Formula; Space group; System; Theory; Result; measured
NbCoPb; F-43m; -; GGA-PBE; volume 19 Å³/atom; -
LaMnSi; P4/nmm; -; GGA-PBEsol; "lattice constant a 3.986 Å; lattice constant c 7.430 Å; density 6.243 g/cm³; mean distance to the nearest neighbour 2.597 Å; mean distance from Mn to its 4 nearest neighbours 2.381 Å"; a = 4.181 Å
YTaO4(100) slab; P21; 10.3 Å thick; GGA-PBE; ionization energy 6.8 eV; -
In2PAs; P-4m2; neutral point defect In_i, 32-atom cell, μ_i = μ_i(pure element); GGA-PBE; formation energy 2.8 eV; -